crystal & symmetry & case & functional & remark & result & experiment \\
\hline
barium oxide BaO & R3m & - & a learned potential, harmonic, on a structure that the potential relaxed and DFT didn't & - & lowest Γ-point optical phonon frequency from a machine-learned potential (negative if imaginary) 19 cm⁻¹; highest Γ-point phonon frequency without LO-TO splitting (machine-learning potential) 427 cm⁻¹; lowest cell-doubling zone-boundary phonon frequency (MLIP, imaginary modes shown as negative) -7 cm⁻¹; highest phonon frequency from a machine-learned interatomic potential 441 cm⁻¹ & BaO (Fm-3m): highest zone-centre phonon = 146 cm⁻¹ (infrared TO mode) \\
lanthanum iridium selenide LaIrSe & P4/nmm & - & r²SCAN & - & D$_{calc}$ 9.43 g cm⁻³; E$_{coh}$ per atom 5.64 eV per atom; N(E$_F$) 0.429 per eV per atom & - \\
lithium cadmium indium selenide LiCdInSe$_3$ & Cm & - & r²SCAN+rVV10 & - & net spin moment 0.0 μ_B/atom & - \\
Si$_2$O(PO$_4$)$_2$ & C2/m & - & r²SCAN & - & formation energy per atom -2.6 eV per atom & - \\
BeSnB$_2$O$_5$ & P2$_1$/c & - & r²SCAN & - & V/N 11 Å³ per atom & - \\
intermetallic Ca$_3$Mg$_5$Pd$_2$ & P4/mbm & compare: mixture & BEEF-vdW against the same mixture & - & formation energy from competing phases (BEEF-vdW) 33 meV/atom & - \\
α-NaFeO2-type KBiS$_2$ & - & - & r²SCAN & without LO-TO splitting & maximum zone-center phonon frequency (no LO-TO splitting) 254 cm⁻¹ & - \\
Cs2AgSb & Cmcm & - & r²SCAN+rVV10 & - & V/N 41 Å³ per atom & - \\